Simulation summary

PBEsol predicts that a sheet of CdI2 (+3% biaxial strain in its plane) has a calculated min. direct gap of 2.669 eV.
PBEsol gives Ba2Bi2O2Se3 (C2/m) a calculated min. direct gap of 1.336 eV.
Measurements on CuCl (F-43m) find a band gap of 3.39 eV (2 K). RPBE gives zinc-blende CuCl (F-43m) (started as R3m) a calculated min. direct gap of 0.547 eV.
Experiment gives unstrained CdS (sphalerite, F-43m) a band gap of 2.42 eV (298 K). PBE gives cubic cadmium sulfide (F-43m) ((110)-plane biaxial strain: -1.5%) a calculated min. direct gap of 1.023 eV.
GW (G0W0 from PBEsol) predicts that ordered GaTe0.25Se0.25S0.5 (P3m1) has a calculated min. direct gap of 1.173 eV.
GW (G0W0 from PBE) gives LiBaBi (P-6m2) a calculated min. direct gap of 0.807 eV.
HSE06 predicts that ReSTe (F-43m) (shear strain of +4.5% between the [001] and [110] directions) (remark: doubtful: the step to a band edge, which was taken from another method's bands, may not hold here) has a calculated min. direct gap of 0.806 eV.
In the lab, Si3N4 (c (cubic), Fd-3m) shows a band gap of 4.8 eV. MS2 predicts that β-silicon nitride (P6_3/m) (starting from the P63/m structure) has a calculated min. direct gap of 5.026 eV.
Experimentally, Se (P3221) has a smallest direct gap of 1.95 eV (at an unstated temperature). LDA gives trigonal selenium (P3_221) a calculated min. direct gap of 0.420 eV.
As measured, unstrained CsSnCl2Br (alloy, Pm-3m) has a band gap of 2.42 eV (diffuse reflectance). PBEsol+D3(BJ) gives CsSnCl2Br (P4/mmm) (+2% biaxial strain in the (001) plane) a calculated min. direct gap of 0.696 eV.
HSE06@PBE predicts that Cs2CdSeSO6 (R3m) (at 4.5 GPa) has a calculated min. direct gap of 5.292 eV.
PBEsol gives Mg3ZrHf2O9 (P4/mmm) a calculated min. direct gap of 1.057 eV.
PBE gives HfSnO4 (P-4m2) a calculated min. direct gap of 2.013 eV.
GFN1-xTB (tight binding) gives AgCuCl2 (P3m1) (at 2 GPa) a calculated min. direct gap of 1.666 eV.
Experiment gives BN (hexagonal layered, P63/mmc) a smallest direct gap of 6.36 eV (film, 300 K, photocurrent excitation spectroscopy). HSE06@PBE predicts that r-boron nitride (R3m) has a calculated min. direct gap of 6.124 eV.
PBE+D3(BJ) predicts that ordered GaSe0.25S0.75 (P3m1) ((0001)-plane biaxial strain: -0.8%) has a calculated min. direct gap of 1.582 eV.
PBE predicts that Sc2Se2Te (R3m) has a calculated min. direct gap of 0.984 eV.
HSE06 predicts that In4Se3S (P3m1) has a calculated min. direct gap of 1.218 eV.
rSCAN gives 1T-HfS2 (P-3m1) (+0.8% biaxial strain in the (0001) plane) a calculated min. direct gap of 1.789 eV.
PBEsol gives Ti3Si3N8 (P-6) a calculated min. direct gap of 2.045 eV.
PBE gives PbMgS2 (R3m) (at 2 GPa) a calculated min. direct gap of 1.561 eV.
r²SCAN predicts that ordered Cd0.5Hg0.5S0.5Se0.5 (R3m) has a calculated min. direct gap of 0.207 eV.
Measurements on unstrained InPS4 (I-4) find a band gap of 3.44 eV. PBE0@PBE predicts that InPS4 (I-4) (+3% uniaxial strain along [001]) has a calculated min. direct gap of 4.282 eV.
PBE predicts that ordered GeS0.5Se1.5 (C2) ((100)-plane biaxial strain: -1%) has a calculated min. direct gap of 1.826 eV.
In the lab, unstrained GaP (zincblende, F-43m) shows a smallest direct gap of 2.78 eV (300 K, at zone centre). PBEsol gives gallium phosphide (R-3m) ((11-20)-plane biaxial strain: +0.5%) a calculated min. direct gap of 1.125 eV.
PBE gives HfZrGe2O8 (I-4) (+3% biaxial strain in the (001) plane) a calculated min. direct gap of 3.491 eV.
PBE predicts that CaFCl (P63/mmc) (-0.75% uniaxial strain along [1-100]) has a calculated min. direct gap of 5.549 eV.
In experiments on MgGeO3 (Pbca) at ambient pressure, the optical gap is 5.68 eV (polycrystal, 295 K, diffuse reflectance). PBEsol+D3(BJ) predicts that clinopyroxene MgGeO3 (C2/c) (at 3 GPa) has a calculated min. direct gap of 2.657 eV.
PW91 gives ordered Sn0.25Si0.75 (Fmm2) (+1.5% (010) biaxial strain, out-of-plane dimension fixed) (remark: doubtful: the gap is so narrow that the bands may be crossed or inverted) a calculated min. direct gap of 0.196 eV.
HSE06@PBE predicts that Ga5AlAs6 (P3m1) has a calculated min. direct gap of 0.964 eV.
HSE06@PBE predicts that antifluorite lithium telluride (Fm-3m) (-4.5% strain along [001], no Poisson relaxation) has a calculated min. direct gap of 4.134 eV.
HSE06@PBE gives ordered NaTa0.5Nb0.5O3 (P4/mmm) (-4.5% [100] uniaxial strain) a calculated min. direct gap of 3.956 eV.